Calculations on K2AgCuTe2 [P-6m2] with PBEsol yield a volume of 29.6 Å³ per atom.
With PET-OMAD-S (machine-learned potential), we obtain for Sr3STe2 [P-3m1] a bulk modulus of 39 GPa.
With PBEsol, we obtain for TiNb₂Au₉ intermetallic [P-3m1] a volume of 17.3 Å³ per atom.
With SCAN+rVV10, we obtain for KPtO₆I [P312] (+1.5% equibiaxial strain in (11-20)) an energy relative to the unstrained cell of 1.555 meV/atom and a mean in-plane stress, positive in tension of 1.490 GPa.
With HSE06, we obtain for wurtzite BeO [P63mc] a calculated band gap of 9.52 eV. In experiments on BeO (P63mc), the band gap is 10.6 eV.
Calculations on CsKTl2Pb2 [P4mm] with HSE06 yield a volume of 40.4 Å³ per atom.
Calculations on D019 WCo₃ (-1.5% equibiaxial strain in (10-10)) with PBEsol yield a volume of 10.9 Å³ per atom. Experiment gives unstrained WCo3 (P63/mmc) a volume of 11.69 Å³/atom (diffraction).
Calculations on W₂VC₂Si [Cm] with HSEsol+SOC yield a density of states within about 0.2 eV of the Fermi level of 0.420 states/eV per atom.
With r2SCAN, we obtain for Cs₂La₂SSe₃ [P3m1] (+1.5% equibiaxial strain in (0001)) a strain normal to the (0001) plane of -1.032 %.
With r2SCAN, we obtain for Zr₂TiAu intermetallic [P4/mmm] a formation energy of -0.31 eV per atom.
Calculations on TaMnCoAl intermetallic [F-43m] (P = 4.5 GPa) with r²SCAN0 yield a calculated smallest direct gap of 2.557 eV.
With HSE06, we obtain for BeHgS₂ (beryllium mercury sulfide) [Cm] a calculated band gap of 2.08 eV.
With HSE06, we obtain for ordered Zn₀.₇₅Hg₀.₂₅S [P-43m] a calculated band gap of 2.34 eV.
Calculations on PdPt₂TeS₅ [Cm] with LAK yield a calculated band gap of 0.19 eV.
With r2SCAN, we obtain for tellurium [P3₁21] (under +1.5% shear between [0001] and [1-100]) a calculated band gap of 0.51 eV. When unstrained Te (P3121) is measured, the band gap is 0.33 eV (298 K).
Calculations on Cs₄Ba₃SrAs₂Sb₂ [Fmm2] with PBEsol yield a calculated band gap of 0.90 eV.
Calculations on SrHSI [P6₃mc] with HSE06+BSE yield a binding energy of the lowest direct exciton of 0.690 eV and a refractive index at 589 nm with excitons of 2.097.
Calculations on Sc₂LaAl₉ intermetallic [R-3m] with r2SCAN yield a formation energy of -0.41 eV per atom.
With PET-OMat-S+D3(BJ) (machine-learned potential), we obtain for SrNbSbO₆ [P312] a shear modulus (Hill average) of 40.51 GPa, a Young's modulus (Hill average) of 106.0 GPa, a highest zone-centre vibration of the computed cell of 687.2 cm⁻¹, a Poisson's ratio (Hill average) of 0.309, a longitudinal speed of sound in a polycrystal of 5.417 km/s and a transverse speed of sound in a polycrystal of 2.849 km/s.
Calculations on ordered Cd₀.₃₇₅Zn₀.₆₂₅S [P3m1] with r²SCANh yield a calculated band gap of 2.46 eV.
Calculations on Al₅P₂As₂Sb [Imm2] (P = 2 GPa) with r2SCAN yield a lowest optical phonon at the zone centre (negative if imaginary) of 63.78 cm⁻¹, a mean lattice thermal conductivity at 300 K of 33.92 W/(m K) and a mean lattice thermal conductivity at 300 K with a single isotope of each element of 34.22 W/(m K).
With rigid-ion Morse (force field), we obtain for Ba₃Ti₂O₇ (barium titanium oxide) [Fmm2] (uniaxial strain ε = -0.75% along [010]) (remark: doubtful) an energy relative to the unstrained cell of 0.322 meV/atom and a uniaxial stress, positive in tension of -1.003 GPa.
With PBEsol, we obtain for BaAu2Cu3 [P6/mmm] a density of states within about 0.2 eV of the Fermi level of 0.407 states/eV per atom, a shear modulus (Hill average) of 33.27 GPa, a Young's modulus (Hill average) of 89.38 GPa, an elastic constant C11 of 124.0 GPa, an elastic constant C12 of 65.12 GPa and an elastic constant C13 of 79.65 GPa.
Calculations on Ca2AgIn [Fm-3m] with OFR2 yield a volume of 26.0 Å³ per atom.
With HSE06, we obtain for Fe₂PtPd intermetallic [P4/mmm] (+2.4% equibiaxial strain in (001), other strain components zero) a magnetic moment of 1.87 μB per atom.
With r²SCAN+SOC, we obtain for VPt3 [Pm-3m] (-3% uniaxial strain along [001]) a density of states within about 0.2 eV of the Fermi level of 0.943 states/eV per atom, a largest spin moment on one atom of 1.679 μB and a largest orbital moment on one atom, in size of 0.054 μB. Measurements on unstrained VPt3 (phase not stated) find an ordered moment of 1 μB (for V, 1.7 K, atomically ordered).
With PBEsol, we obtain for ZrMoSi (zirconium molybdenum silicide) [Pnma] a bulk modulus of 191 GPa.
Calculations on ordered PbS₀.₂Se₀.₈ [R3m] with rMS-RPBEl yield a calculated smallest direct gap of 1.637 eV.
Calculations on Li2AgAsS4 [I-42m] with PBEsol yield a lowest optical phonon at the zone centre (negative if imaginary) of 48.42 cm⁻¹, a mean electronic relative permittivity of 6.568 and a long-wavelength refractive index (mean over directions) of 2.563.
Calculations on ZnGa₂SeS₃ [Cm] with HSE06 yield a calculated smallest direct gap of 2.699 eV.
With WC, we obtain for Ti₃Nb₃Au₂ intermetallic [R32] a density of states within about 0.2 eV of the Fermi level of 0.671 states/eV per atom.
With r2SCAN, we obtain for Cd2SnS2Te [P3m1] (on the lattice of Cd2ZnS2Te) (remark: without LO-TO splitting) a highest zone-center phonon of 325 cm⁻¹.